In2Ga4PAs5 (space group Pm), +0.8% biaxial strain in the (001) plane | DFT (PBE) | cell volume per atom: 25 A^3/atom
CsKCl2 (space group R-3m), +0.5% biaxial strain in the (0001) plane | SevenNet-0+D3(BJ) (machine-learned potential) | cell volume per atom: 36 A^3/atom
Pb2NbTiO6 (space group P4/mmm), biaxially strained by +2.4% in the (110) plane | DFT (PBEsol) | cell volume per atom: 13 A^3/atom
spinel Ge3N4 | DFT (r2SCAN) | cell volume per atom: 10 A^3/atom
Ge2N2O (space group Imm2) | MACE-MPA-0 (machine-learned potential) | cell volume per atom: 14 A^3/atom; vs lab value: Ge2N2O (Cmc21): volume = 13.68 Å³/atom (diffraction)
berlinite (AlPO4) (space group P3_121), under 15 GPa pressure | PET-OMat-S (machine-learned potential) | cell volume per atom: 10 A^3/atom; vs lab value: AlPO4 (P3221) at ambient pressure: volume = 12.88 Å³/atom (298 K, diffraction)
MgSiO3 (space group C2/m), ε_[010] = +0.75%, uniaxial | DFT (PBE) | cell volume per atom: 10 A^3/atom; vs lab value: unstrained MgSiO3 (Pbca): volume = 10.39 Å³/atom (diffraction)
rhombohedral BiFeO3 (space group R3c) | MACE-MPA-0 (machine-learned potential) | cell volume per atom: 13 A^3/atom; vs lab value: volume = 12.47 Å³/atom (295 K, diffraction)